{"compound": "Pb3Si5", "space_group": "No. 160", "system": "(11-20) facet, 8.6 Å thick film", "method": "LDA", "remark": "doubtful: it includes the strain energy of another functional's geometry", "γ_surf [J/m²]": 0.77}
{"compound": "CoNi2Si6", "space_group": "No. 71", "system": "(001) facet, 17.0 Å thick film", "method": "RPBE", "mean density of states in a window of roughly ±0.2 eV centred on E_F [states/eV per atom]": 0.167}
{"compound": "ordered Cd0.5Hg0.5Cl0.75I1.25", "space_group": "No. 25", "system": "aluminum dopant on a mercury site (next to 4 I), sublattice concentration 1/4", "method": "PBE+D3(BJ)", "unit cell dimension a [Å]": 4.322, "lattice constant b [Å]": 4.542, "cell parameter along the c axis [Å]": 21.62, "average distance from the impurity site to the 4 nearest atoms [Å]": 2.556, "volume change per atom [%]": -0.050}
{"compound": "TiGeSi", "space_group": "No. 43", "system": "zinc dopant on a silicon site, sublattice concentration 1/12", "method": "PET-OMAD-S (machine-learned potential)", "substitutional energy [eV]": 0.89}
{"compound": "ZrSiTe", "space_group": "No. 129", "system": "free-standing 2D crystal, 1 ML", "method": "r²SCAN+D3(BJ)", "average nearest-neighbour interatomic distance [Å]": 2.777, "distance between the outermost atomic planes [Å]": 7.073, "unit cell dimension a [Å]": 3.654}
{"compound": "PtNiGeSi", "space_group": "No. 11", "system": "(010) facet, 3.6 Å thick film", "method": "PBE", "E_vac − E_F [eV]": 4.51}
{"compound": "In", "space_group": "P63/mmc", "system": "(0001) surface, 19.4 Å film", "method": "PBEsol", "remark": "doubtful: it includes the strain energy of another functional's geometry", "γ_surf [J/m²]": 0.41, "experiment": "In (I4/mmm): mean surface energy = 0.63 J/m² (generally measured just below melting point)"}
{"compound": "L12 NiPt3", "space_group": "Pm-3m", "method": "PBE", "DOS spin polarization near E_F [%]": -30.23, "maximum site-projected spin moment [μ_B]": 0.696}
{"compound": "SiO2", "space_group": "C2221", "method": "LDA", "cell volume per atom [Å3/atom]": 14.5, "experiment": "volume = 15.08 Å³/atom (diffraction)"}
{"compound": "Mo2C", "space_group": "Pbcn", "method": "PBEsol", "mean density of states in a window of roughly ±0.4 eV centred on E_F [states/eV per atom]": 0.581}
{"compound": "Mg2Ag5", "space_group": "No. 12", "method": "EAM (force field)", "cell volume per atom [Å3/atom]": 18.3}
{"compound": "β-GaSe", "space_group": "No. 194", "system": "free-standing 2D crystal, layer count 2", "method": "PBE+D3(BJ)", "average nearest-neighbour interatomic distance [Å]": 2.468, "distance between the outermost atomic planes [Å]": 12.84, "average layer-to-layer distance [Å]": 8.005}
{"compound": "fluorite-type LaH2", "space_group": "Fm-3m", "method": "MACE-MPA-0 (machine-learned potential)", "cell volume per atom [Å3/atom]": 14.8, "experiment": "volume = 15.00 Å³/atom (diffraction)"}
{"compound": "Zr3S4Se2", "system": "neutral zirconium monovacancy (site 2 of 2) in a sheet, supercell of 27 atoms", "method": "PBEsol", "remark": "doubtful: the moment doesn't fit the electron count, so bands are partly filled on this k-mesh", "net spin magnetic moment per cell [μ_B]": 1.5, "maximum site-projected spin moment [μ_B]": 0.362}
{"compound": "GaS", "space_group": "P-6m2", "system": "sheet, 4 layers", "method": "PBE+D3(BJ)", "CBM depth below vacuum [eV]": 3.98}
{"compound": "2H-MoS2", "system": "biaxially strained by +2% in the (0001) plane", "method": "non-SCC DFTB+LJ (tight binding)", "theoretical widest gap in the density of states around E_F [eV]": 1.361, "theoretical gap between the highest occupied and lowest unoccupied levels [eV]": 1.361}